rock salt AlAs (Fm3̄m, cubic)
functional: HSE06
theoretical band-gap energy: 0.00 eV
observed: AlAs (F-43m): band gap = 2.16 eV (approximate)

Al₃Cu (P3̄m1, trigonal), (101̄0) facet, d_slab = 7.2 Å
functional: PBE+D3(BJ)
theoretical band-gap energy: 0.00 eV

MnCl₃ (P3₂12, trigonal), 2D sheet, 2L
functional: rVV10
remark: not the ground state
theoretical band-gap energy: 0.39 eV

Pt₂Sn₂S₄TeSe₃, 2D sheet
functional: PBEsol
theoretical band-gap energy: 0.41 eV

rhombohedral CrBr₃, 2D sheet, 2L
functional: vdW-DF2
theoretical band-gap energy: 1.37 eV
observed: bulk CrBr3 (R-3): optical gap = 1.68 eV (4.2 K, optical absorption)

NbZr₂CN₂ (Imm2, orthorhombic), (0 1 0) facet, d_slab = 4.5 Å
functional: LDA
theoretical band-gap energy: 0.00 eV

wurtzite GaAs (P6₃mc, hexagonal)
functional: PBE0@PBE
theoretical band-gap energy: 1.87 eV
observed: GaAs (phase not stated): band gap = 1.43 eV (E0 gap)

Si-III, (1 1 0) facet, 9.4 Å thick hydrogen-passivated film
functional: PBEsol
theoretical band-gap energy: 0.48 eV
observed: bulk Si (BC8, Ia-3): band gap = 0.03 eV (direct)

GeSi₅ (P3m1, trigonal), (112̄0) facet, 7.8 Å thick hydrogen-passivated film
functional: HSE06@PBE
theoretical band-gap energy: 1.87 eV

cubic Na3SbSe4 (I-43m), (001) surface, 18.5 Å film
functional: revPBE+D3(BJ)
theoretical band-gap energy: 1.08 eV

ZrHf₃P₄I₄ (P3m1, trigonal)
functional: HSEsol
theoretical band-gap energy: 2.12 eV

PbSbS₂Br (C2/m, monoclinic), (1 0 0) facet, d_slab = 20.5 Å
functional: LAK
theoretical band-gap energy: 1.08 eV

NiCoFe (P3m1, trigonal)
functional: PBEsol
theoretical band-gap energy: 0.00 eV

CsGaS2-mC16 (C2/c)
functional: r2SCAN
theoretical band-gap energy: 3.53 eV

GeSi₂C₂Sn (P3m1, trigonal), (112̄0) facet, d_slab = 7.0 Å
functional: PBEsol
remark: doubtful: the gap is so narrow that the bands may be crossed or inverted
theoretical band-gap energy: 0.13 eV

HfS₂ (P6₃/mmc, hexagonal), 2D sheet, 1 monolayer
functional: HSE06
theoretical band-gap energy: 1.81 eV
observed: bulk HfS2 (P-3m1): band gap = 1.96 eV